- MgAlPSe (R3m, no. 160): PET-OMat-S (machine-learned potential) volume per atom 23.6 Å3/atom
- Mg₂GeZnO₄ (Pmm2, no. 25): r2SCAN+rVV10 formation energy -1.99 eV per atom
- Ti₄WC₄ (I4/m, no. 87): PBEsol computed band gap 0.00 eV
- ScInW₂O₈ (P3̄m1, no. 164): LDA computed smallest direct gap 3.839 eV
- CdI2-type silicon(IV) sulfide (P3̄m1, no. 164), uniaxial strain ε = +0.5% along [112̄0]: rev-vdW-DF2 softest optical mode frequency at q = 0 (negative if unstable) 228.1 cm-1, directionally averaged lattice thermal conductivity κ_L at 300 K 21.78 W/m-K, basal-plane (⊥ c) lattice thermal conductivity at T = 300 K 31.25 W/m-K, c-axis κ_lat at 300 K 2.850 W/m-K, average κ_L at 300 K (isotopically pure) 22.06 W/m-K
- Mg₂CdZnO₄ (Cm, no. 8), +1% biaxial strain parallel to (001), zero out-of-plane strain: PBEsol softest optical mode frequency at q = 0 (negative if unstable) 75.87 cm-1, direction-averaged optical dielectric constant 4.182, zero-frequency electronic refractive index (directional average) 2.045
- stishovite (SiO2) (P42/mnm), -3% uniaxial strain along [100], other dimensions held: B1WC computed smallest direct gap 7.806 eV; vs observed: unstrained SiO2 (P42/mnm): optical gap = 8.75 eV (single crystal, 290 K, optical absorption threshold)
- BaAu₂SnO₂Se₂ (C2, no. 5): MACE-MPA-0 (machine-learned potential) (remark: doubtful: it relaxed to a cell whose proportions differ from the given one's by over 8%; without LO-TO splitting) highest Γ-point phonon frequency 480 cm-1